compound & space group & system & experiment & theory & remark & result \\
\hline
Ga$_{2}$NP & P3m1 & +2.4% [0001] uniaxial strain & - & r²SCAN+SOC & - & density of states within about 0.2 eV of the Fermi level 0.073 states/eV per atom \\
AlB$_{2}$InN$_{4}$ & Pm & under biaxial strain of +3% in the (010) plane, other dimensions fixed & - & PBE & doubtful: the gap is so narrow that the bands may be inverted & hole mass (harmonic mean over directions) 0.248 m_e \\
rhombohedral BaO$_{3}$Ti & R3m & - & BaO3Ti (tetragonal, P4mm): smallest direct gap = 3.05 eV (single crystal, 298 K, from k^2 extrapolation, optical absorption edge) & GW (G₀W₀@PBE) & - & theoretical smallest direct gap 4.257 eV \\
cotunnite-type CaH2 & Pnma & - & - & PBE & - & theoretical smallest direct gap 3.749 eV \\
Zr2GaBiTe2 & P-4m2 & - & - & MACE-MPA-0 (machine-learned potential) & - & bulk modulus 80 GPa \\
CdEuP$_{2}$Zn & P3m1 & -1.5% equibiaxial strain in (11$\bar{2}$0) & - & PBEsol & - & net magnetic moment 1.40 μB per atom \\
Al$_{2}$La$_{3}$O$_{9}$Ti & Cmmm & +1.6% equibiaxial strain in (001) & - & SevenNet-0 (machine-learned potential) & - & volume 11.8 Å³ per atom \\
AlSbSe$_{2}$Te & - & nanosheet & - & PBEsol & - & work function 5.24 eV \\
Ge$_{3}$Si$_{5}$ & P$\bar{4}$3m & -2.4% equibiaxial strain in (111) & - & PBE0@PBE & - & theoretical band gap 1.40 eV \\
PbCdTe2 & P3m1 & at 1 GPa & - & PET-OMAD-S+D3(BJ) (machine-learned potential) & - & volume 37.2 Å³ per atom \\
InGaAlN3 & Cm & - & - & PET-OMAD-S+D3(BJ) (machine-learned potential) & - & lowest optical phonon at the zone centre (negative if imaginary) 128.6 cm⁻¹ \\
GeMg$_{2}$N$_{4}$Sn & Pc & +1% [001] uniaxial strain & - & PET-MAD-S 1.6 (machine-learned potential) & - & energy relative to the unstrained cell 0.720 meV/atom; uniaxial stress, positive in tension 1.867 GPa \\
Al$_{3}$Ni$_{5}$ & Cmmm & -3% equibiaxial strain in (001) & - & PBEsol & - & mean in-plane stress, positive in tension -10.30 GPa \\
NbRh & Pmma & -1% uniaxial strain along [010] & unstrained NbRh (Pmma): volume = 15.25 Å³/atom (diffraction) & PBEsol & - & volume 15.3 Å³ per atom \\
Au2In & P63/mmc & - & - & PBEsol & - & density of states within about 0.2 eV of the Fermi level 0.244 states/eV per atom \\
Al$_{2}$InSb$_{3}$ & P3m1 & +0.5% [0001] uniaxial strain & - & PBE+D3 & - & theoretical band gap 0.54 eV \\